Simulation summary

Within HSE03, orthorhombic La2 P1 Te1 (#59) is found to have a calculated E$_{gap}$ of 0.0 eV.
Within AM05, the (100) surface of TlSbO4 (Cmmm) (10.3 Å film) is found to have a calculated E$_{gap}$ of 0.0 eV.
Within GW (G₀W₀@r2SCAN), a sheet of InGa3Te2Se2 (Cm) (2 layers) is found to have a calculated E$_{gap}$ of 1.7 eV.
Within DD-r2SCANH, Li2TeF6 (P312) is found to have a calculated E$_{gap}$ of 6.6 eV.
KSnFBr2 (P21/m) was studied in SCAN, where its calculated E$_{gap}$ equals 3.2 eV.
Within r2SCAN+rVV10, monoclinic Cr2 Nb1 S5 Se1 (#8) is found to have a calculated E$_{gap}$ of 0.0 eV.
A (100)-oriented surface of tetragonal NiCu$_2$Al intermetallic (#139) (7.0 Å thick film) was studied in HSE06, where its calculated E$_{gap}$ equals 0.0 eV.
A thin (001)-oriented layer of PtCu$_2$ intermetallic (≈11 Å thick, Cu → Ni substitution at the outermost Cu sites) was studied in HSEsol, where its calculated E$_{gap}$ equals 0.0 eV.
Within r2SCAN+SOC, orthorhombic HfAu$_5$ intermetallic (#65) is found to have a calculated E$_{gap}$ of 0.0 eV.
Within HISS, a (100)-oriented surface of orthorhombic Ag1 S2 Sb1 (#62) (15.4 Å thick film) is found to have a calculated E$_{gap}$ of 1.8 eV. When bulk Ag1 S2 Sb1 (miargyrite, monoclinic, Cc) is measured, the band gap is 1.72 eV (powder, diffuse reflectance spectroscopy).
The (100) surface of Rb2NiSb2 (Cmcm) (11.0 Å film) was studied in vdW-DF3-opt1, where its calculated E$_{gap}$ equals 0.0 eV.
Within N12, a (010)-oriented surface of monoclinic ScPb$_2$BiO$_6$ (scandium lead bismuth oxide) (#14) (5.8 Å thick film) is found to have a calculated E$_{gap}$ of 1.7 eV.
A (111)-oriented surface of cubic Mg8 Si1 Sn3 (#221) (3.8 Å thick film) was studied in PBEsol, where its calculated E$_{gap}$ equals 0.4 eV.
Within HSE06+D3, an isolated sheet of monoclinic Ge1 S5 Se5 Sn4 (#8) (thickness of 2 layers) is found to have a calculated E$_{gap}$ of 1.3 eV.
An isolated sheet of monoclinic Bi1 S1 Sb1 Te2 (#8) (thickness of 2 layers) was studied in HSE06@PBE, where its calculated E$_{gap}$ equals 0.8 eV.
A thin (100)-oriented layer of Fe1 O6 Sb2 (≈9 Å thick, O → S substitution at the outermost O sites) was studied in HSE06, where its calculated E$_{gap}$ equals 0.4 eV.